Simulation summary

## KBiSe2 (R3m)
DFT-r2SCAN results
computed lowest direct bandgap: 1.774 eV
experimental value: KBiSe2 (alloy, Fm-3m): band gap = 0.84 eV (diffuse reflectance)